First-principles data

HSE06@PBE run on Nb₂LiNaO₆ in No. 146, fluorine substitutional on oxygen (site 2 of 2), 8.33% F substitution finished: calculated largest eigenvalue gap in the neighborhood of the Fermi level = 3.806 eV, calculated HOMO-LUMO gap = 1.257 eV, net μ_spin per cell = 1 μ_B, largest local spin magnetic moment μ_spin = 0.354 μ_B
HSE06@PBE run on γ-GaSe in No. 160, 2D form, 2-layer finished: calculated band gap = 2.36 eV [experiment: GaSe (R3m): band gap 2.3 eV (film, doped, 3 layers, 77 K, Scanning tunnelling spectroscopy)]
MACE-MPA-0 (machine-learned potential) run on MoWTaN₃ in No. 31, neutral nitrogen vacancy (next to 2 Mo, 3 Ta and 1 W), supercell size: 24 atoms, reference: pure elements finished: formation energy = 2.22 eV
LDA run on NbSe₂ in No. 194, 2D form, 2-layer finished: density of states N(E) averaged over approximately EF ± 0.2 eV = 0.900 states/eV per atom
rev-vdW-DF2 run on GeTe₃S in No. 8, 2D form, layer count 1 finished: formation energy = 0.05 eV/atom
PBE+D3(BJ) run on Al₂Ga₃As₂Sb₃ in No. 8, neutral aluminum vacancy (next to 3 As and 1 Sb), supercell size: 30 atoms, reference: pure elements (remark: doubtful: it includes the strain energy of another functional's geometry) finished: formation energy = 3.10 eV
GGA-PBEsol run on Si3C2Ge in C2221, (110) surface, 9.1 Å film finished: IP = 4.68 eV
HSE06@PBE run on PbMgSeTe in No. 160, (11-20) facet, t_film = 4.3 Å finished: IP = 5.63 eV
PBEsol+D3(BJ) run on Sr2NI in R-3m, (11-20) surface, 4.0 Å film finished: surface energy σ = 0.70 J m⁻²
HSE06@PBE run on MoW₃S₄Se₄ in No. 156, neutral selenium vacancy (site 2 of 4), 36-atom supercell (remark: doubtful) finished: calculated largest eigenvalue gap in the neighborhood of the Fermi level = 0.799 eV
GGA-PBEsol run on ZnCu₂SiSe₄ in No. 82, gold substitutional on zinc, 1/4 substitution finished: calculated largest eigenvalue gap in the neighborhood of the Fermi level = 0.459 eV, calculated HOMO-LUMO gap = 0.000 eV [experiment: undoped ZnCu2SiSe4 (wurtz-stannite, Pmn21): band gap 2.2 eV (indirect, E parallel to c, extrapolated to 0 K)]
GGA-PBEsol run on FeLaSi in No. 129, (100) facet, t_film = 8.1 Å finished: density of states N(E) averaged over approximately EF ± 0.2 eV = 1.281 states/eV per atom
r2SCAN+D3(BJ) run on ZrNbS₂Te₂ in No. 10 finished: average volume per atom = 24.6 Å³ per atom
PET-OMat-S+D3(BJ) (machine-learned potential) run on alpha-quartz GeO₂ in No. 152 finished: average volume per atom = 13.7 Å³ per atom [experiment: volume 13.53 Å³/atom (diffraction)]
MS2 run on wurtzite InSb, (11-20) facet, t_film = 9.4 Å finished: CBM depth below vacuum = 3.84 eV [experiment: InSb (F-43m): electron affinity 4.59 eV]
GGA-PBEsol run on Pt₂LiS₃ in No. 166, cobalt substitutional on platinum (4-fold site), 25% Co substitution finished: calculated largest eigenvalue gap in the neighborhood of the Fermi level = 0.213 eV, calculated HOMO-LUMO gap = 0.000 eV
PET-OMat-S (machine-learned potential) run on Sr3CdF8 in Pm-3m, Hg substituting for Cd, 1 in 4 finished: ΔE_sub = 2.26 eV
GGA-PBE run on MoSiC₂ in No. 160, (11-20) facet, t_film = 4.7 Å finished: density of states N(E) averaged over approximately EF ± 0.2 eV = 0.394 states/eV per atom
GGA-PBEsol run on GeHfSn₂Si₂N₈ in No. 6 finished: effective mass of electrons = 0.27 m_0
HSE06@PBE run on AlGaN₂ in No. 156 finished: calculated largest eigenvalue gap in the neighborhood of the Fermi level = 4.132 eV, calculated HOMO-LUMO gap = 4.132 eV
r²SCAN run on Ta₂YLaO₈ in No. 1 finished: effective mass of electrons = 1.26 m_0
PW91 run on Ni₂MgO₃ in No. 164, (10-10) facet, t_film = 7.7 Å (remark: doubtful: it includes the strain energy of another functional's geometry) finished: surface energy σ = 2.33 J m⁻²
rVV10 run on HfZr2S6 in P-3m1 (remark: doubtful: it includes the strain energy of another functional's geometry) finished: formation energy = -1.43 eV/atom
MACE-MPA-0 (machine-learned potential) run on CdI2-type FeI₂ (remark: not the ground state; doubtful: it includes the strain energy of another functional's geometry) finished: formation energy = -0.19 eV/atom [experiment: formation enthalpy -116 kJ/mol (trigonal)]